At the r2SCAN level, Sr2AlNbO6 [P4/mmm] shows a formation energy of -3.24 eV per atom. According to r2SCAN, YHgV3O8 [Cmc21] has a largest spin moment on one atom of 1.750 μB. According to PET-OMat-S (machine-learned potential), tau-MnAl [P4/mmm] has a shear modulus (Hill average) of 90.98 GPa, a Young's modulus (Hill average) of 224.2 GPa, an elastic constant C11 of 299.5 GPa, an elastic constant C12 of 49.73 GPa, an elastic constant C13 of 92.12 GPa and an elastic constant C33 of 197.4 GPa. At the HSE06 level, tetragonal Pb5STe4 [I4/mmm, tetragonal] (biaxially strained by +1.5% in the (001) plane) shows a calculated band gap of 0.99 eV. At the PBE level, alpha-Ga4GeO8 (P = 3 GPa) shows a longest distance from Ga to its first shell of neighbours of 2.096 Å and a change in volume of -2.048 %. At the LDA level, orthorhombic Co3Ni2Cu3Al8 [Pmm2, orthorhombic] (P = 10 GPa) shows a density of states within about 0.4 eV of the Fermi level of 0.386 states/eV per atom and a spin polarisation near the Fermi level of 1.78 %. At the PBEsol level, tetragonal SrCdOsO4 [I4mm, tetragonal] shows a density of 8.190 g/cm³, a mean distance to the nearest neighbour of 2.066 Å, a lattice constant a of 3.790 Å, a lattice constant c of 12.82 Å and a mean distance from the Cd site to its first shell of neighbours of 2.225 Å. According to PET-OMat-S (machine-learned potential), hexagonal Fe2CoNi [P-6m2, hexagonal] (biaxially strained by +2% in the (11-20) plane) (remark: doubtful) has a volume of 10.7 Å³ per atom. According to vdW-DF-cx, NbWSi4 [Amm2] has a volume of 14.4 Å³ per atom. According to PW91, Y3Sc2InN6 [P2/m] (+0.75% uniaxial strain along [100]) has a mean electron effective mass of 0.26 electron masses. According to r2SCAN, orthorhombic Hf3MoN2 [Amm2, orthorhombic] (uniaxial [001] strain of +1.2%) has a density of states within about 0.2 eV of the Fermi level of 0.462 states/eV per atom. According to PBE+D4, a sheet of BiSbTe3 (uniaxial strain ε_yy = -0.75%, y in-plane and ⊥ shortest lattice vector) has an ionization potential of 5.08 eV. According to GFN1-xTB (tight binding), monoclinic Mo4S6SeTe [Pm, monoclinic] (P = 2 GPa) (remark: doubtful: it relaxed to a cell whose proportions differ from the given one's by over 8%) has a hole mass (harmonic mean over directions) of 1.070 m_e. According to PBEsol, gamma-CuBr [F-43m] (+2% uniaxial strain along [111]) has a volume of 21.9 Å³ per atom. Experimentally, unstrained CuBr (F-43m) has a volume of 23.09 Å³/atom (diffraction). At the PET-MAD-S 1.6 (machine-learned potential) level, tetragonal Mg2B [P42/mnm, tetragonal] shows a formation energy of 0.38 eV per atom. At the PBEsol level, monoclinic In4Ga2P3Sb3 [Cm, monoclinic] (biaxially strained by -1.6% in the (001) plane) shows an energy relative to the unstrained cell of 4.243 meV/atom and a mean in-plane stress, positive in tension of -1.519 GPa. At the r2SCAN level, cubic aluminum monoxycarbide [F-43m, cubic] (remark: doubtful: it includes the strain energy of another functional's geometry) shows a formation energy of -1.28 eV per atom. At the PBE level, monoclinic Al2TaNbO8 [Cm, monoclinic] (biaxially strained by -1.2% in the (010) plane) shows a longest distance from O to its first shell of neighbours of 2.167 Å and a strain normal to the (010) plane of 0.788 %. According to rev-vdW-DF2, rhombohedral Si7C4Ge3 [R3m, rhombohedral] (P = 6 GPa) has a change in volume of -5.392 %. At the HSE06@PBE level, K5NaSe3 [P-62m] shows a calculated band gap of 1.93 eV. At the SevenNet-l3i5 (machine-learned potential) level, rhombohedral InScO3 [R32, rhombohedral] shows a volume of 12.6 Å³ per atom. According to PBEsol, C15 ZrV2 [Fd-3m, cubic] has a lattice constant a of 7.257 Å, a density of 6.713 g/cm³ and a mean distance to the nearest neighbour of 2.713 Å. Experiment gives ZrV2 (Fd-3m) a = 7.448 Å (MgCu2 type (C15)) and a density of 6.4 g/cm³. According to vdW-DF-cx, InGaTe2 [P-6m2] has a bulk modulus of 30 GPa. According to GW (G0W0 from PBE), CaCN2 [R-3m] has a calculated band gap of 5.46 eV.